Computed values

| Crystal | Space group | Case | Theory | Remark | Mean atomic volume [A^3/atom] | experiment |
|---|---|---|---|---|---|---|
| Gd2BiO2 | I4/mmm | - | DFT (PBEsol) | - | 20 | - |
| PbAs2S4 | Pnma | at 3 GPa | PET-MAD-S 1.6 (machine-learned potential) | - | 21 | PbAs2S4 (Pnma) at ambient pressure: volume 23.16 Å³/atom (diffraction) |
| Rb2CO3 (rubidium carbonate) | P63/mcm | - | rSCAN | - | 17 | Rb2CO3 (P21/c): volume 17.98 Å³/atom (diffraction) |
| NbRu | P-6m2 | - | DFT (PBE) | - | 16 | NbRu (P4/mmm): volume 15.21 Å³/atom (diffraction) |
| TaNb5As2P4 | Imm2 | under uniaxial strain of -1% in the [001] direction | DFT (PBEsol) | - | 16 | - |
| Zr2Nb3N5 | R-3m | at 20 GPa | r2SCAN meta-GGA | - | 11 | - |
| YGaN2 | Pmc21 | - | DFT-LDA | - | 14 | - |
| Hg3Zn3STe5 | P3m1 | - | Stillinger-Weber (force field) | - | 29 | - |
| CdSnF6 | R-3 | - | DFT (PBE) | - | 17 | volume 15.06 Å³/atom (diffraction) |
| BiFeS3 | R3m | at 8 GPa | SevenNet-0 (machine-learned potential) | doubtful: it relaxed to a cell whose proportions differ from the given one's by over 8% | 18 | - |
| AuGaSe2 | P3m1 | - | MACE-MPA-0 (machine-learned potential) | - | 26 | - |
| Fe3Co2Ni | P4/mmm | ε_biax = -1.2% in the (001) plane | MEAM (force field) | - | 12 | - |
| HfSnS3Se | P3m1 | - | rVV10 | - | 24 | - |
| ordered PbHf0.5Ti0.5O3 | Pmm2 | - | DFT (PBEsol) | doubtful | 13 | - |
| MnFe2Ni9 | Cmmm | ε_biax = +0.8% in the (001) plane | MEAM (force field) | - | 11 | - |
| LiBiMoO6 | Imma | - | DFT (PBEsol) | - | 16 | - |